First-principles data

When a sheet of HfSSe is calculated with HSE06@PBE, the calculated band gap is 1.68 eV. We ran GGA-PBE on Mn3Ni3AsP2 [P-6] (remark: not the ground state) and found that its density of states within about 0.2 eV of the Fermi level is 0.675 states/eV per atom, its spin polarisation near the Fermi level is -42.55 % and its largest spin moment on one atom is 2.418 μB. When rhombohedral CN4Zr5 [R-3m, no. 166] is calculated with GGA-PBEsol (remark: doubtful: it includes the strain energy of another functional's geometry), the energy of formation is -1.78 eV/atom. When monoclinic OPb6Te5 [C2/m, no. 12] (biaxially strained by +2.4% in the (001) plane, cell otherwise fixed) is calculated with GGA-PBEsol, the calculated band gap is 0.57 eV. When tetragonal B2FeNi [I-4m2, no. 119] is calculated with vdW-DF-C09, the calculated band gap is 0.00 eV. When tetragonal Ba2O6ScTa [P4/mmm, no. 123] is calculated with AM05, the elastic Debye temperature is 525.0 K. When trigonal AsGa2P [P3m1, no. 156] is calculated with GFN1-xTB (tight binding), the shear modulus (Hill average) is 34.14 GPa, the Young's modulus (Hill average) is 86.78 GPa, the elastic constant C11 is 113.1 GPa, the elastic constant C12 is 44.75 GPa, the elastic constant C13 is 29.98 GPa and the elastic constant C33 is 132.9 GPa. We ran GGA-PBEsol on V2InC [P63/mmc] (-3% biaxial strain in the (0001) plane) and found that its density of states within about 0.2 eV of the Fermi level is 0.607 states/eV per atom, its energy relative to the unstrained cell is 27.88 meV/atom and its mean in-plane stress, positive in tension is -11.90 GPa. When tetragonal barium titanate [P4mm, no. 99] is calculated with PBE+U, the volume is 13.2 Å³/atom. As measured, it has a volume of 12.86 Å³/atom (diffraction). We ran r²SCAN on a sheet of WMoReS6 (+1.2% uniaxial strain in its plane, at right angles to a shortest lattice vector) and found that its work function is 4.42 eV. We ran r²SCAN on ζ-FeZn13 (ε_biax = +1.5% in the (001) plane) and found that its lattice constant a is 10.77 Å, its lattice constant b is 7.566 Å, its lattice constant c is 4.951 Å, its density is 7.597 g/cm³, its mean distance to the nearest neighbour is 2.531 Å and its shortest distance from Fe to its first shell of neighbours is 2.476 Å. As measured, FeZn13 (C2/m) has a = 10.862, b = 7.608, c = 5.061 Å (X-ray diffraction, on the paper's own axes). As measured, unstrained FeZn13 (monoclinic, C2/m) has a density of 7.18 g/cm³. We ran r²SCAN on orthorhombic CrO3S6W2 [Cmmm, no. 65] and found that its net moment is 0.21 μB/atom.